First-principles data

formula; space group; method; remark; net magnetic moment μ [μ_B/atom]; experimental value
Ni2Fe3; I4/mmm, #139; r2SCAN; -; 1.97; Fe0.6Ni0.4 (alloy, Fm-3m): saturation moment per atom = 1.78 μB (magnetisation)
MgBa4; I4/mmm, #139; r2SCAN+rVV10; -; 0.00; -
Bi3OSe3; P63/m, #176; r2SCAN+rVV10; -; 0.00; -
La9ErO15; P1; HSE06; 4f moments left out; 0.00; -
delafossite CuAlO2; R-3m; HSE06; -; 0.00; -
Co2BiO6; P-31m, #162; r2SCAN; the magnetic order is undecided; 0.15; -
Fe6CoAl; R-3m; r2SCAN; -; 2.13; -
La3Au2N; Cmcm; r2SCAN+rVV10; -; 0.00; -
CaCu2O2; I41/amd; r2SCAN; -; 0.00; -
V2Ta2CN; Cm, #8; r2SCAN; -; 0.00; -
PdCo7; P-6m2, #187; r2SCAN; -; 1.64; -
Ag2ZnSiTe3S; Cm; HSE06; -; 0.00; -
ScSb3Te6; R-3m, #166; optB86b-vdW; -; 0.00; -
Y4C5; Pbam, #55; r2SCAN; -; 0.00; -
In2Cd3Se6; R3, #146; r2SCAN+rVV10; -; 0.00; -
eta-Zn2Mg; P63/mmc, #194; r2SCAN+rVV10; -; 0.00; -
AcN; P63mc, #186; r2SCAN; -; 0.00; -
NbScN2; P63/mmc, #194; r2SCAN; -; 0.00; -
KNaLaTaO5; P4/nmm; r2SCAN; -; 0.00; -
SnSc2Te4; C2/m, #12; vdW-DF3-opt2; -; 0.00; -
GaInAg2Se4; I-4, #82; HSE06; -; 0.00; -
rhombohedral Cu9S5; -; r2SCAN+rVV10; -; 0.00; -
ZnTc2Zr3; P4/mmm, #123; r2SCAN; -; 0.00; -
GaBe2CuSe4; I-4, #82; r2SCAN; -; 0.00; -